Computed values

GGA-PBEsol run on magnesium copper oxide MgCu3O4 in P3m1 finished: atomic volume = 11.3 Å³ per atom
HSE06@PBE run on potassium yttrium silver oxide KY2AgO4 in C2/m, (010)-plane biaxial strain: -0.8% finished: theoretical Eg^dir = 4.199 eV
r²SCAN run on GaAl2As2Sb in P3m1 finished: elastic modulus C13 = 32.31 GPa, elastic modulus C33 = 138.0 GPa, elastic modulus C44 = 35.05 GPa, Poisson's ratio (Voigt–Reuss–Hill average) = 0.247, Vickers hardness (empirical model) = 6.014 GPa, speed of sound (longitudinal, polycrystalline) = 5.203 km s⁻¹
GGA-PBE run on VNbC2 in P-6m2 finished: D(E) averaged from about 0.2 eV below to about 0.2 eV above EF = 0.608 states/eV per atom, avg. Fermi velocity vF = 4.200 10⁵ m/s
PET-MAD-S 1.6 (machine-learned potential) run on Au-In compound AuIn3 in C2/m (remark: doubtful: it relaxed to a cell whose proportions differ from the given one's by over 8%) finished: atomic volume = 24.7 Å³ per atom
r²SCAN run on Ta-W-Mo compound TaWMo2 in P2/m, +2% biaxial (001) strain at constant perpendicular cell length finished: D(E) averaged from about 0.2 eV below to about 0.2 eV above EF = 0.396 states/eV per atom, avg. Fermi velocity vF = 7.280 10⁵ m/s
GGA-PBEsol run on Al-Mn compound Al3Mn in Pm-3m finished: elastic modulus C12 = 80.50 GPa, elastic modulus C44 = 81.25 GPa, maximum local spin moment = 2.039 μ_B, Poisson's ratio (Voigt–Reuss–Hill average) = 0.253, speed of sound (longitudinal, polycrystalline) = 7.185 km s⁻¹, S-wave velocity of the polycrystalline material = 4.134 km s⁻¹
GGA-PBEsol run on rhenium technetium boride ReTcB4 in C2/m finished: D(E) averaged from about 0.4 eV below to about 0.4 eV above EF = 0.218 states/eV per atom
SCAN run on Ge2Al2Te5 in P-3m1, at p = 1 GPa (remark: doubtful) finished: D(E) averaged from about 0.2 eV below to about 0.2 eV above EF = 0.121 states/eV per atom
PET-MAD-S 1.6+D3(BJ) (machine-learned potential) run on gold scandium chloride AuScCl4 in C2/m, at p = 1.5 GPa (remark: without LO-TO splitting) finished: top zone-centre optical mode = 329 cm-1
GGA-PBE run on indium selenide InSe, nanosheet, -1.5% in-plane biaxial strain finished: electron effective mass m* = 0.19 mₑ
PW91 run on MnWF6 in R-3 finished: ΔEf = -2.37 eV per atom
GGA-PBEsol run on ordered HfTe1.5S1.5, nanosheet, +1% in-plane biaxial strain finished: D(E) averaged from about 0.2 eV below to about 0.2 eV above EF = 0.214 states/eV per atom, E_strain = 1.033 meV per atom, average in-plane stress σ2D (+ tensile, − compressive) = 0.676 N/m
PW91 run on Au in Fm-3m, at 4 GPa finished: D(E) averaged from about 0.2 eV below to about 0.2 eV above EF = 0.276 states/eV per atom, avg. Fermi velocity vF = 13.63 10⁵ m/s, polarization-averaged intraband plasma energy = 9.091 eV, mean ρ0 × λ over crystal directions = 8.223 10⁻¹⁶ Ω m² [measured: Au (Fm-3m) at ambient pressure: plasma energy = 9.03 eV (Drude fit by eye to infrared optical constants)]
GGA-PBE run on KO3Br in R3m, -3% biaxial (0001) strain at constant perpendicular cell length finished: harmonic mean of the directional hole effective masses = 1.351 mₑ, E_strain = 6.670 meV per atom, average of the two in-plane principal stresses (tension taken as positive) = -1.760 GPa
GGA-PBE run on indium tungsten oxide In2WO6 in P42/mnm (remark: without LO-TO splitting) finished: top zone-centre optical mode = 799 cm-1
vdW-DF run on lanthanum aluminum oxide LaAlO3 in I4/mcm finished: atomic volume = 11.5 Å³ per atom [measured: LaAlO3 (Pm-3m): volume = 11.11 Å³/atom (diffraction)]
PET-OMat-S (machine-learned potential) run on W-Nb-Mo compound WNbMo2 in C2/m (remark: without LO-TO splitting) finished: top zone-centre optical mode = 266 cm-1
GGA-PBEsol run on strontium tin sulfide Sr2SnS4 in Ama2, +1% [100] uniaxial strain finished: electron effective mass m* = 0.40 mₑ
GGA-PBEsol run on wilkmanite (Ni3Se4) finished: unit-cell edge length a = 11.69 angstrom, unit-cell parameter b = 3.634 angstrom, unit-cell edge length c = 6.122 angstrom, ρ = 7.304 g cm⁻³, nearest-neighbor distance averaged over all atoms = 2.390 angstrom, angle between the a and c axes of the conventional cell = 120.7 ° [measured: a = 12.15 Å (powder, diffraction, on the paper's own axes), density = 6.96 g/cm³ (wilkmanite, X-ray density)]
SevenNet-l3i5 (machine-learned potential) run on neodymium palladium arsenide NdPd2As2 in I4/mmm finished: atomic volume = 19.5 Å³ per atom
GGA-PBE run on lithium copper tungsten oxide Li2CuW2O8 in P-1, +3% [100] uniaxial strain, lateral dimensions fixed finished: nearest-neighbor distance averaged over all atoms = 1.892 angstrom, shortest Li–X distance (X in the first shell) = 2.028 angstrom, longest Li–neighbour distance in the first coordination sphere = 2.155 angstrom
GGA-PBE run on nickel silicide NiSi2 in Fm-3m, (111)-plane biaxial strain: +2% finished: lowest Γ-point phonon frequency excluding acoustic modes (imaginary reported as negative) = 272.4 cm-1
HSE06@PBE run on GeSi2O6 in C222, at p = 6 GPa finished: theoretical Eg = 6.66 eV
PET-OMat-S (machine-learned potential) run on Al3PAsSb in P3m1 finished: ΔEf = -0.36 eV per atom
PET-OMAD-S (machine-learned potential) run on lithium tungsten oxide LiW2O6 in Fm-3m finished: G_VRH = 114.6 GPa, E_VRH = 294.7 GPa, elastic modulus C11 = 563.8 GPa, elastic modulus C12 = 62.39 GPa, elastic modulus C44 = 63.64 GPa, Poisson's ratio (Voigt–Reuss–Hill average) = 0.286
PET-OMat-S (machine-learned potential) run on lithium calcium gallium phosphide LiCaGaP2 in I-4m2 finished: atomic volume = 18.7 Å³ per atom
rev-vdW-DF2 run on Al3B3N5As in P3m1, on the lattice of Ga3B3N5As finished: nearest-neighbor distance averaged over all atoms = 1.738 angstrom, avg. 1NN shell distance (Al site) = 1.823 angstrom
r²SCAN run on ScAu2 in Fd-3m finished: lowest Γ-point phonon frequency excluding acoustic modes (imaginary reported as negative) = -59.02 cm-1
r²SCAN run on H4MnO2Br2 in C2/m, +3% uniaxial strain along [010] (remark: not the ground state) finished: atomic volume = 14.9 Å³ per atom
MACE-MPA-0 (machine-learned potential) run on NbZn3 in Pm-3m, on the lattice of MnZn3 finished: bulk modulus B = 225 GPa
AM05 run on Ga3AlNAs3 in Cm finished: ΔEf = -0.31 eV per atom